First-principles data

Q: What does AM05 give for TaAgCs2S4 (Fddd, No. 70) (+1.5% uniaxial strain along [100])?
A: The volume is 33.1 A^3/atom.
Measurements on unstrained TaAgCs2S4 (Fddd) find a volume of 32.40 Å³/atom (diffraction).

Q: What does MEAM (force field) give for Ni7Co2Fe2Mn (Amm2, No. 38) (-3.6% biaxial strain in the (001) plane)?
A: The volume is 10.8 A^3/atom.

Q: What does rigid-ion Morse (force field) give for ZrSi2O6 (C222, No. 21) (at 1.5 GPa)?
A: The volume is 17.5 A^3/atom.

Q: What does PBEsol give for Li2GeO3 (Cmc2_1, No. 36)?
A: The volume is 10.6 A^3/atom.
Experiment gives it a volume of 10.66 Å³/atom (diffraction).

Task: estimate the SevenNet-l3i5 (machine-learned potential) result for Mg3Sb2 (Pn-3m, No. 224).
Answer: volume 29.9 A^3/atom
Measurements on Mg3Sb2 (P-3m1) find a volume of 26.18 Å³/atom (diffraction).

Task: estimate the PBE result for BiSbS3 (Pmc2_1, No. 26).
Answer: volume 26.5 A^3/atom

Task: estimate the PBE result for NbN (P6_3mc, No. 186).
Answer: volume 13.3 A^3/atom
Measurements on NbN (Fm-3m) find a volume of 10.57 Å³/atom (diffraction).

Task: estimate the r²SCAN result for Mo2Ti4CN (P-3m1, No. 164).
Answer: volume 13.3 A^3/atom

Task: estimate the PBEsol result for TiZnO3 (R-3c, No. 167).
Answer: volume 10.2 A^3/atom

Task: estimate the MACE-MPA-0 (machine-learned potential) result for TiMoN2 (Pmm2).
Answer: volume 9.8 A^3/atom

Q: What does PBE give for VCuNi (Imm2)?
A: The volume is 11.9 A^3/atom.

Task: estimate the PBEsol result for Sn2LaCsS6 (P4/mmm, No. 123).
Answer: volume 24.8 A^3/atom